yttrium tantalate [P-4m2, tetragonal] by PBE (remark: without LO-TO splitting) → highest phonon wavenumber at q = 0 (without LO–TO splitting) 654 cm⁻¹ [observed: YTaO4 (M fergusonite (monoclinic)): highest zone-centre phonon 825 cm⁻¹ (Raman-active modes only, Raman spectroscopy)]
AuBiO2 (gold bismuth oxide) [P3m1, trigonal] by MACE-MPA-0 (machine-learned potential) (remark: doubtful: it relaxed to a cell whose proportions differ from the given one's by over 8%; without LO-TO splitting) → highest phonon wavenumber at q = 0 (without LO–TO splitting) 358 cm⁻¹
MgTiSe3 (magnesium titanium selenide) [P4mm, tetragonal] by rev-vdW-DF2 (remark: without LO-TO splitting) → highest phonon wavenumber at q = 0 (without LO–TO splitting) 401 cm⁻¹
TiNb2N3 (titanium niobium nitride) [C2/m, monoclinic] by SevenNet-l3i5 (machine-learned potential) (remark: without LO-TO splitting) → highest phonon wavenumber at q = 0 (without LO–TO splitting) 553 cm⁻¹
In2Sb2Se3Te3 [Imm2, orthorhombic] by PET-MAD-S 1.6 (machine-learned potential) (remark: without LO-TO splitting) → highest phonon wavenumber at q = 0 (without LO–TO splitting) 159 cm⁻¹
barium titanium oxide [Amm2, orthorhombic], at 10 GPa by PBEsol (remark: doubtful; without LO-TO splitting) → highest phonon wavenumber at q = 0 (without LO–TO splitting) 508 cm⁻¹ [observed: BaTiO3 (Amm2) at ambient pressure: highest zone-centre phonon 532 cm⁻¹ (Raman scattering)]
Pt4Ni4Ge3Si5 [Pm] by MACE-MPA-0 (machine-learned potential) (remark: without LO-TO splitting) → highest phonon wavenumber at q = 0 (without LO–TO splitting) 412 cm⁻¹
HfZrSi2S8 [I-4m2, tetragonal] by PBEsol (remark: without LO-TO splitting) → highest phonon wavenumber at q = 0 (without LO–TO splitting) 576 cm⁻¹